DFT results

1. InGaS3 (space group P63/mmc): GGA-PBE Hill-averaged shear modulus G_H 26.09 GPa, isotropic Young's modulus in the Voigt–Reuss–Hill (VRH) scheme 69.72 GPa, single-crystal elastic constant C11 101.7 GPa, single-crystal elastic constant C12 71.50 GPa, single-crystal elastic constant C13 41.20 GPa, single-crystal elastic constant C33 126.6 GPa
2. LiZnF3 (space group Pnma): SevenNet-0 (machine-learned potential) Hill-averaged shear modulus G_H 30.77 GPa, isotropic Young's modulus in the Voigt–Reuss–Hill (VRH) scheme 80.99 GPa, Poisson's ratio (Voigt–Reuss–Hill average) 0.316, polycrystalline longitudinal sound velocity 5.361 km/s, v_t (polycrystal) 2.780 km/s, Debye temperature derived from elastic moduli 419.3 K
3. Hf2SiN4 (space group I-42d): PET-MAD-S 1.6 (machine-learned potential) Hill-averaged shear modulus G_H 99.22 GPa, isotropic Young's modulus in the Voigt–Reuss–Hill (VRH) scheme 254.5 GPa, single-crystal elastic constant C11 314.6 GPa, single-crystal elastic constant C12 159.3 GPa, single-crystal elastic constant C13 115.4 GPa, single-crystal elastic constant C33 344.6 GPa
4. Zn3Se2Te (space group Imm2): Stillinger-Weber (force field) Hill-averaged shear modulus G_H 33.11 GPa, isotropic Young's modulus in the Voigt–Reuss–Hill (VRH) scheme 86.54 GPa, Poisson's ratio (Voigt–Reuss–Hill average) 0.307, polycrystalline longitudinal sound velocity 4.695 km/s, v_t (polycrystal) 2.479 km/s, Debye temperature derived from elastic moduli 283.2 K
5. NbPt2Ti3 (space group Pmc21): PET-OMat-S (machine-learned potential) Hill-averaged shear modulus G_H 39.80 GPa, isotropic Young's modulus in the Voigt–Reuss–Hill (VRH) scheme 109.6 GPa
6. In3P2Sb (space group C2221): PET-MAD-S 1.6 (machine-learned potential) Hill-averaged shear modulus G_H 26.92 GPa, isotropic Young's modulus in the Voigt–Reuss–Hill (VRH) scheme 69.67 GPa, highest Gamma-point phonon wavenumber of the calculated cell 311.0 cm-1, energy per atom referenced to the I-4m2 atomic arrangement -4.395 meV atom⁻¹, Poisson's ratio (Voigt–Reuss–Hill average) 0.294, empirically predicted hardness H_V 4.065 GPa
7. α-NaMnO2 (space group C2/m): GGA-PBE (remark: not the ground state) Hill-averaged shear modulus G_H 55.02 GPa, isotropic Young's modulus in the Voigt–Reuss–Hill (VRH) scheme 135.0 GPa, Poisson's ratio (Voigt–Reuss–Hill average) 0.227, polycrystalline longitudinal sound velocity 6.225 km/s, v_t (polycrystal) 3.701 km/s, Debye temperature derived from elastic moduli 542.7 K
8. YLaTa2O8 (space group C2): MACE-MPA-0 (machine-learned potential) Hill-averaged shear modulus G_H 61.18 GPa, isotropic Young's modulus in the Voigt–Reuss–Hill (VRH) scheme 159.9 GPa
9. Be3VO4 (space group Pm-3m): GGA-PBEsol Hill-averaged shear modulus G_H 109.0 GPa, isotropic Young's modulus in the Voigt–Reuss–Hill (VRH) scheme 282.0 GPa, highest Gamma-point phonon wavenumber of the calculated cell 800.6 cm-1, highest spin magnetic moment among all atomic sites 1.745 Bohr magnetons, Poisson's ratio (Voigt–Reuss–Hill average) 0.293, polycrystalline longitudinal sound velocity 9.595 km/s
10. ZrTaAlC (space group P3m1): MACE-MPA-0 (machine-learned potential) Hill-averaged shear modulus G_H 91.11 GPa, isotropic Young's modulus in the Voigt–Reuss–Hill (VRH) scheme 227.8 GPa, highest Gamma-point phonon wavenumber of the calculated cell 546.4 cm-1, energy per atom referenced to the P-3m1 atomic arrangement -11.68 meV atom⁻¹, Poisson's ratio (Voigt–Reuss–Hill average) 0.250, polycrystalline longitudinal sound velocity 5.756 km/s
11. ZnO (space group F-43m): PBEsol+D3(BJ) Hill-averaged shear modulus G_H 37.37 GPa, isotropic Young's modulus in the Voigt–Reuss–Hill (VRH) scheme 103.6 GPa, single-crystal elastic constant C11 175.1 GPa, single-crystal elastic constant C12 139.7 GPa, single-crystal elastic constant C44 61.28 GPa [experiment: ZnO (P63mc): Young's modulus = 127 GPa; ZnO (wurtzite, P63mc): shear modulus = 46 GPa (Voigt average from measured single-crystal stiffnesses)]
12. Pd2Pt3 (space group R-3m): EAM (force field) Hill-averaged shear modulus G_H 63.86 GPa, isotropic Young's modulus in the Voigt–Reuss–Hill (VRH) scheme 177.6 GPa, single-crystal elastic constant C11 378.2 GPa, single-crystal elastic constant C12 232.7 GPa, single-crystal elastic constant C13 212.7 GPa, single-crystal elastic constant C33 356.6 GPa
13. wurtzite SiGe: GGA-PBE Hill-averaged shear modulus G_H 54.96 GPa, isotropic Young's modulus in the Voigt–Reuss–Hill (VRH) scheme 132.5 GPa, energy difference ΔE with respect to the R-3m phase 21.73 meV atom⁻¹
14. Ti2N2O (space group Cmc21): SevenNet-0 (machine-learned potential) Hill-averaged shear modulus G_H 24.05 GPa, isotropic Young's modulus in the Voigt–Reuss–Hill (VRH) scheme 60.87 GPa, Poisson's ratio (Voigt–Reuss–Hill average) 0.266, polycrystalline longitudinal sound velocity 5.174 km/s, v_t (polycrystal) 2.923 km/s, Debye temperature derived from elastic moduli 380.3 K
15. SnSiC2 (space group P-6m2): LDA Hill-averaged shear modulus G_H 38.22 GPa, isotropic Young's modulus in the Voigt–Reuss–Hill (VRH) scheme 99.78 GPa, single-crystal elastic constant C11 384.5 GPa, single-crystal elastic constant C12 188.6 GPa, single-crystal elastic constant C13 12.15 GPa
16. Na2TaNbO6 (space group R-3): MACE-MPA-0 (machine-learned potential) Hill-averaged shear modulus G_H 52.26 GPa, isotropic Young's modulus in the Voigt–Reuss–Hill (VRH) scheme 138.7 GPa, single-crystal elastic constant C11 252.2 GPa, single-crystal elastic constant C12 68.09 GPa, single-crystal elastic constant C13 81.50 GPa, single-crystal elastic constant C33 236.3 GPa
17. ZrMoN2 (space group P3m1): PET-OMat-S (machine-learned potential) Hill-averaged shear modulus G_H 132.4 GPa, isotropic Young's modulus in the Voigt–Reuss–Hill (VRH) scheme 339.0 GPa, single-crystal elastic constant C11 376.2 GPa, single-crystal elastic constant C12 123.3 GPa, single-crystal elastic constant C13 221.6 GPa, single-crystal elastic constant C33 518.9 GPa
18. La2Mn3Ir3Ge4 (space group P2/m): MACE-MPA-0 (machine-learned potential) Hill-averaged shear modulus G_H 57.28 GPa, isotropic Young's modulus in the Voigt–Reuss–Hill (VRH) scheme 146.9 GPa
19. Pb2TiSnO6 (space group P4/mmm): MACE-MPA-0 (machine-learned potential) Hill-averaged shear modulus G_H 80.81 GPa, isotropic Young's modulus in the Voigt–Reuss–Hill (VRH) scheme 207.7 GPa, single-crystal elastic constant C11 274.2 GPa, single-crystal elastic constant C12 109.3 GPa, single-crystal elastic constant C13 106.2 GPa, single-crystal elastic constant C33 259.2 GPa
20. PdCoPt3Ni3 (space group Pmm2): PET-OMat-S (machine-learned potential) Hill-averaged shear modulus G_H 81.57 GPa, isotropic Young's modulus in the Voigt–Reuss–Hill (VRH) scheme 215.2 GPa
21. CuPt-ordered Ga2PAs (space group R3m): GGA-PBEsol Hill-averaged shear modulus G_H 48.09 GPa, isotropic Young's modulus in the Voigt–Reuss–Hill (VRH) scheme 119.4 GPa, single-crystal elastic constant C11 149.4 GPa, single-crystal elastic constant C12 45.14 GPa, single-crystal elastic constant C13 36.05 GPa
22. Al4PAs3 (space group Cc): PET-OMAD-S (machine-learned potential) Hill-averaged shear modulus G_H 37.27 GPa, isotropic Young's modulus in the Voigt–Reuss–Hill (VRH) scheme 95.14 GPa, highest Gamma-point phonon wavenumber of the calculated cell 408.5 cm-1, energy per atom referenced to the Cm-ordered phase with 42% unlike pairs 0.038 meV atom⁻¹
23. In4PAsSb2 (space group Pm): PET-OMat-S (machine-learned potential) Hill-averaged shear modulus G_H 23.26 GPa, isotropic Young's modulus in the Voigt–Reuss–Hill (VRH) scheme 59.24 GPa, Poisson's ratio (Voigt–Reuss–Hill average) 0.274, empirically predicted hardness H_V 3.512 GPa, polycrystalline longitudinal sound velocity 3.773 km/s, v_t (polycrystal) 2.107 km/s
24. Ti5C2N3 (space group I4/mmm): PET-OMat-S (machine-learned potential) Hill-averaged shear modulus G_H 180.4 GPa, isotropic Young's modulus in the Voigt–Reuss–Hill (VRH) scheme 436.7 GPa, single-crystal elastic constant C11 483.7 GPa, single-crystal elastic constant C12 149.6 GPa, single-crystal elastic constant C13 120.6 GPa, single-crystal elastic constant C33 510.6 GPa [experiment: TiC0.40N0.60 (rocksalt (B1), Fm-3m): shear modulus = 200 GPa (ceramic, 300 K, surface Brillouin scattering), Young's modulus = 473 GPa (ceramic, 296 K, surface Brillouin scattering)]
25. Hg5S2Se2Te (space group R3m): PET-OMat-S+D3(BJ) (machine-learned potential) Hill-averaged shear modulus G_H 12.19 GPa, isotropic Young's modulus in the Voigt–Reuss–Hill (VRH) scheme 33.67 GPa, single-crystal elastic constant C11 62.51 GPa, single-crystal elastic constant C12 38.08 GPa, single-crystal elastic constant C13 36.32 GPa, single-crystal elastic constant C33 78.90 GPa
26. half-Heusler TaFeSb: GGA-PBE Hill-averaged shear modulus G_H 88.43 GPa, isotropic Young's modulus in the Voigt–Reuss–Hill (VRH) scheme 226.9 GPa, single-crystal elastic constant C11 325.5 GPa, single-crystal elastic constant C12 98.27 GPa, single-crystal elastic constant C44 74.73 GPa
27. BeCd2ZnSe4 (space group Pmm2): PET-OMat-S (machine-learned potential) Hill-averaged shear modulus G_H 22.67 GPa, isotropic Young's modulus in the Voigt–Reuss–Hill (VRH) scheme 59.42 GPa
28. Fe5Pt2Ni3 (space group P4/mmm): PET-OMat-S (machine-learned potential) Hill-averaged shear modulus G_H 97.60 GPa, isotropic Young's modulus in the Voigt–Reuss–Hill (VRH) scheme 247.9 GPa, single-crystal elastic constant C11 353.9 GPa, single-crystal elastic constant C12 47.87 GPa, single-crystal elastic constant C13 136.5 GPa, single-crystal elastic constant C33 265.5 GPa
29. ZrSi2Ge3 (space group Cm): PET-OMAD-S (machine-learned potential) Hill-averaged shear modulus G_H 29.49 GPa, isotropic Young's modulus in the Voigt–Reuss–Hill (VRH) scheme 78.21 GPa, Poisson's ratio (Voigt–Reuss–Hill average) 0.326, polycrystalline longitudinal sound velocity 4.759 km/s, v_t (polycrystal) 2.418 km/s, Debye temperature derived from elastic moduli 297.0 K
30. CoPdGeSi (space group P4mm): PET-OMat-S (machine-learned potential) Hill-averaged shear modulus G_H 50.20 GPa, isotropic Young's modulus in the Voigt–Reuss–Hill (VRH) scheme 136.0 GPa, Poisson's ratio (Voigt–Reuss–Hill average) 0.355, polycrystalline longitudinal sound velocity 5.261 km/s, v_t (polycrystal) 2.495 km/s, Debye temperature derived from elastic moduli 349.3 K
31. HfWTi3C5 (space group R3m): PET-OMAD-S (machine-learned potential) Hill-averaged shear modulus G_H 169.1 GPa, isotropic Young's modulus in the Voigt–Reuss–Hill (VRH) scheme 416.5 GPa, single-crystal elastic constant C11 477.7 GPa, single-crystal elastic constant C12 135.7 GPa, single-crystal elastic constant C13 162.7 GPa, single-crystal elastic constant C33 445.8 GPa
32. Li4AgAlSn2 (space group C2/m): PET-OMAD-S (machine-learned potential) Hill-averaged shear modulus G_H 17.39 GPa, isotropic Young's modulus in the Voigt–Reuss–Hill (VRH) scheme 44.68 GPa, Poisson's ratio (Voigt–Reuss–Hill average) 0.285, polycrystalline longitudinal sound velocity 3.635 km/s, v_t (polycrystal) 1.994 km/s, Debye temperature derived from elastic moduli 248.1 K